Calculated properties

Within GGA-PBE, Sn2CGe [P-4m2] is found to have a bulk modulus K of 65 GPa.

As measured, unstrained ZnS (F-43m) has a highest zone-centre phonon of 277.5 cm⁻¹ (16 K, Raman scattering). Within WC, zinc-blende ZnS (+2% biaxial strain in (111), no Poisson relaxation) (remark: without LO-TO splitting) is found to have a highest-frequency Γ mode without LO–TO splitting of 273 cm-1.

Bi2FeLuO6 [#148] (pressurized to 20 GPa) was studied in GGA-PBEsol, where its mean atomic volume equals 11.3 Å³/atom.

Within GGA-PBE, Ba4HfO12Ti2Zr [#38] ((100)-plane biaxial strain: +2%) is found to have a longest Zr–neighbour distance in the first coordination sphere of 2.214 Å and an ε⊥ (normal to the (100) plane) of -1.222 %.

PdAs2 (palladium diarsenide) [#15] was studied in GGA-PBEsol, where its me* equals 0.21 m_0.

CoFe2Ni [#123] ((001)-plane biaxial strain: -1%) was studied in GGA-PBE, where its mean atomic volume equals 11.5 Å³/atom.

BrClInTl [#99] (+1% [001] uniaxial strain) was studied in GGA-PBE, where its mh* (harmonic average over directions) equals 0.458 m_0, its energy difference ΔE with respect to the unstrained lattice equals 0.146 meV atom⁻¹ and its stress along the uniaxial loading direction (positive for tension) equals 0.147 GPa.

CN2Ti3 [#164] ((0001)-plane biaxial strain: +0.5%) was studied in CHGNet 0.3.0 (machine-learned potential), where its min. optical phonon freq. at Γ (imag. as negative) equals 114.6 cm-1.

In experiments on unstrained RuAl (Pm-3m), the band gap is 0 eV (metallic, no gap). Within DFT-LDA, RuAl [P213] (on the lattice of RuSi) is found to have a theoretical band-gap energy of 0.00 eV.

Within GGA-PBEsol, Al6C10Hf3V3 [#164] ((0001)-plane biaxial strain: -1.5%) is found to have a cell length a of 3.206 Å, a lattice constant c of 26.15 Å, a crystallographic density Dx of 6.923 g/cm3, a nearest-neighbor distance averaged over all atoms of 2.043 Å, a min. Hf–1NN distance of 2.242 Å and a longest Hf–neighbour distance in the first coordination sphere of 2.385 Å.

N2TaV [#44] (-4.5% [010] uniaxial strain) was studied in GGA-PBEsol (remark: doubtful), where its near-Fermi-level density of states (DOS, window half-width ≈ 0.2 eV) equals 0.140 states/eV per atom.

Within PET-OMat-S (machine-learned potential), Ge2GaSbTe5 [Cm] is found to have a min. optical phonon freq. at Γ (imag. as negative) of -101.0 cm-1.

Al3BGa2N6 [#156] was studied in r²SCAN, where its mh* (harmonic average over directions) equals 0.679 m_0.

Within GGA-PBE, ordered Cd0.5Hg0.5S [#156] (-3.6% biaxial strain in (10-10), no Poisson relaxation) is found to have a min. optical phonon freq. at Γ (imag. as negative) of 25.99 cm-1.

Hf2S6Zr [#12] was studied in PBE+D3(BJ), where its mean atomic volume equals 21.7 Å³/atom.

Y2InGaO6 [P-6m2] (+2% uniaxial strain along [11-20]) was studied in GGA-PBEsol, where its mean atomic volume equals 13.2 Å³/atom.

CaSb2Sn2 [#164] was studied in GGA-PBE, where its heat of formation equals -0.23 eV atom⁻¹.

Within PET-OMat-S (machine-learned potential), Ag2HfPbS4 [#12] (remark: without LO-TO splitting) is found to have a highest-frequency Γ mode without LO–TO splitting of 294 cm-1.

Within MACE-MPA-0 (machine-learned potential), Mn6AuInC2 [P4/mmm] (remark: without LO-TO splitting) is found to have a highest-frequency Γ mode without LO–TO splitting of 533 cm-1.

Experimentally, Br3CsHg (Pm-3m) has a volume of 38.42 Å³/atom (diffraction). Within PET-OMat-S (machine-learned potential), Br3CsHg [#221] is found to have a mean atomic volume of 36.8 Å³/atom.

Experimentally, K2SnCl6 (P4/mnc) has a volume of 27.61 Å³/atom (diffraction). Within r²SCAN, monoclinic potassium hexachlorostannate is found to have a mean atomic volume of 28.3 Å³/atom.

HgPb4Se6Sn [#164] was studied in SevenNet-l3i5 (machine-learned potential), where its heat of formation equals -0.46 eV atom⁻¹.

Within PBEsol+U, CsF6KMn [#216] (constrained to the CsRbMnF6 lattice) is found to have a theoretical band-gap energy of 3.03 eV.

Within PET-OMAD-S (machine-learned potential), ordered Ga0.5Al0.5Sb [#115] (pressurized to 2 GPa) is found to have a min. optical phonon freq. at Γ (imag. as negative) of 55.13 cm-1.

Within PET-OMAD-S (machine-learned potential), B6Sb [R-3m] is found to have an elastic stiffness c44 of 117.6 GPa, a Poisson's ratio (Voigt–Reuss–Hill average) of 0.186, a longitudinal wave velocity of the polycrystalline aggregate of 8.622 km/s, a polycrystalline shear wave velocity of 5.354 km/s and a Debye temperature from elastic constants of 810.6 K.

A sheet of Zr2VTiSe8 was studied in WC, where its total magnetic moment per atom equals 0.09 μ_B/atom.

A nanosheet of PbBr2 (lead bromide) was studied in r²SCAN, where its IP equals 7.26 eV.

B2GeO6Pb [#148] (+3% biaxial strain in (0001), no Poisson relaxation) was studied in r²SCAN, where its theoretical band-gap energy equals 3.99 eV.

Measurements on unstrained WN (P-6m2) find a volume of 10.23 Å³/atom (diffraction). WN (tungsten mononitride) [#194] ((0001)-plane biaxial strain: -1.5%) was studied in r²SCAN, where its mean atomic volume equals 9.9 Å³/atom.

B20 iron monosilicide (+2% biaxial strain in (111), no Poisson relaxation) was studied in SevenNet-l3i5 (machine-learned potential), where its energy difference ΔE with respect to the unstrained lattice equals 11.27 meV atom⁻¹ and its mean in-plane normal stress in the tension-positive convention equals 7.824 GPa.

BaGe3O9Sr2 [#123] (+4.5% biaxial strain in (110), no Poisson relaxation) was studied in r2SCAN+D3(BJ), where its near-Fermi-level density of states (DOS, window half-width ≈ 0.4 eV) equals 0.206 states/eV per atom.

Within PBE+D3(BJ), Sn2S2SeTe [P3m1] (-1% uniaxial strain along [0001]) is found to have an average strain perpendicular to the loading direction of 0.149 %.